Computed values

crystal  symmetry  system  theory  remark  result  observed
GaMg3Ba  I4mm  -  r²SCAN  -  net moment 0.0 μB per atom  -
Ga2SiI8  C2/m  -  r2SCAN+rVV10  -  energy of formation -0.4 eV per atom  -
beta-GaLiO2  -  -  r2SCAN+rVV10, averaged at 300 K  -  mean hole mass 1.88 mₑ  -
Ca5UN5  C2/m  (20-1) surface  r2SCAN+rVV10  may be polar  surface energy 1.1 J/m²  -
cubic perovskite BaSiO3  Pm-3m  -  HSE  -  theoretical band gap 3.3 eV  -
Pb2Li2S3  R-3m  Va_S^{×}  HSE06+D3  -  change of the net moment by a vacancy 0.00 μB  -
Au3K2CsSb2  R-3m  Li_i  a hydrogen-like model (on r2SCAN+rVV10's band mass)  a hydrogen-like estimate  defect's donor level, below the conduction-band bottom 0.02 eV; defect's deepest level, from the nearer band edge 0.02 eV  -
HgCuAgGeS4  I-4  -  r2SCAN+rVV10  -  net moment 0.0 μB per atom  -
ZnTm3N  Pnma  -  r²SCAN  -  volume 20 Å³ per atom  -
SnZrS3  Pnma  -  r²SCAN  -  volume 25 Å³ per atom  volume 23.63 Å³/atom (295 K, diffraction)
(011) orthorhombic PdGe surface  -  -  r²SCAN  -  surface energy 1.0 J/m²  -
double perovskite IrZnLa2O6  -  Va_O^{×}  r²SCAN  -  change of the net moment by a vacancy 0.00 μB  -